Computed values

orthorhombic KB3H8 (space group Cmcm), neutral V_K, 72-atom supercell, referenced to the pure elements
functional: PET-OMAD-S (machine-learned potential)
formation enthalpy: 2.9 eV

(110)-oriented tetragonal Sc5Ru4Rh surface (space group P4/mmm), 4.5 Å thick layer
functional: HSE06
WF: 3.5 eV

(110)-oriented orthorhombic CaSnO3 surface (space group Cmcm), 6.0 Å thick layer
functional: PBEsol
E_vac − E_CBM: 3.4 eV

Mg2PtSn (space group P4/mmm)
functional: PBEsol
softest optical mode frequency at q = 0 (negative if unstable): 53.88 1/cm

tetragonal La2Ni3PtSi3Ge (space group P-4m2)
functional: SevenNet-0 (machine-learned potential)
excess enthalpy over a mechanical mixture of P-4m2 La2Ni3PtGe4 and P-4m2 La2Ni3PtSi4: 1.621 meV/atom

Rb2CdF2Cl2, thin (100)-oriented layer, slab thickness of about 9 Å, indexed in the ordered cell, Cd atoms nearest the surface replaced with Cu
functional: vdW-DF-cx
total magnetic moment per atom: 0.0 μB per atom

SrCd6Zn3Ag (space group P-6m2)
functional: PET-OMat-S (machine-learned potential)
Hill shear modulus: 13.36 GPa
E_Hill: 36.71 GPa
elastic modulus C11: 64.50 GPa
elastic modulus C12: 44.17 GPa
elastic modulus C13: 36.35 GPa
elastic modulus C33: 73.49 GPa

tetragonal CaPtPdGa2 (space group P4/nmm)
functional: r2SCAN
E_f: -0.9 eV per atom

trigonal PbGeTeO6 (space group P312)
functional: HSE06
unit-cell parameter a: 5.090 angstrom
c-axis lattice parameter: 5.511 angstrom
mass density: 6.760 g/cc
average nearest-neighbour interatomic distance: 1.979 angstrom
shortest interatomic distance d_min: 1.902 angstrom
lab value: a = 5.089, c = 5.449 Å (powder, X-ray diffraction)

(001)-oriented cubic MnTe2 surface (space group Pa-3), 6.3 Å thick layer
functional: PBEsol
total magnetic moment per atom: 1.0 μB per atom

monoclinic Be8PO7 (space group Cm), two dopants in close proximity
functional: r²SCAN0
remark: doubtful: it includes the strain energy of another functional's geometry
binding energy E_b of the defect pair (negative for attraction): -4.815 eV

wolframite-type ScTaO4, Se_Ta, 1 of 4 replaced
functional: r²SCAN+D3(BJ)
substitution energy: 10.1 eV

Sc2Co2Si (space group Immm)
functional: MACE-MPA-0 (machine-learned potential)
softest optical mode frequency at q = 0 (negative if unstable): 137.6 1/cm

monoclinic SnPbGe10S2Se10 (space group Cm)
functional: r2SCAN
conduction-band effective mass: 0.17 m_0

B24C5As (space group Cm), far pair
functional: HSE06
calculated largest energy gap near the Fermi level: 3.022 eV
calculated occupied-unoccupied gap: 0.000 eV

tetragonal Ta3Mo2 (space group I4/mmm)
functional: HSE06
remark: doubtful: it includes the strain energy of another functional's geometry
E_f: -0.2 eV per atom